DFT results

formula  symmetry  case  lab value  theory  result
Fe  No. 225  -  volume 11.58 Å³/atom (diffraction)  MEAM (force field)  average volume per atom 11.3 Å³ per atom
WRuN2  P3m1  at 10 GPa  -  PBE+rVV10L  near-Fermi-level density of states (DOS, window half-width ≈ 0.2 eV) 0.579 states/eV per atom
Na<sub>2</sub>FeCdAs<sub>2</sub>  No. 115  spins ferromagnetic  -  PBEsol  calculated energy band gap 0.00 eV
BiSb<sub>3</sub>Te<sub>6</sub>  No. 12  -  -  PBE+D3(BJ)  average volume per atom 32.0 Å³ per atom
BiVSe4  P2/m  -  -  PBE+D3(BJ)  average volume per atom 23.1 Å³ per atom
marcasite-type OsP2  Pnnm  +1.6% uniaxial strain along [010]  unstrained OsP2 (Pnnm): optical gap 1.2 eV (ceramic, 298 K, approximate, sintered sample, diffuse reflectance)  GW (G₀W₀@PBE)  calculated energy band gap 0.92 eV
PbSi<sub>7</sub>C<sub>8</sub>  No. 156  at 20 GPa  -  GFN1-xTB (tight binding)  average volume per atom 10.9 Å³ per atom
Ga<sub>5</sub>Al<sub>3</sub>N<sub>8</sub>  No. 8  -  -  LDA  conduction-band effective mass 0.22 mₑ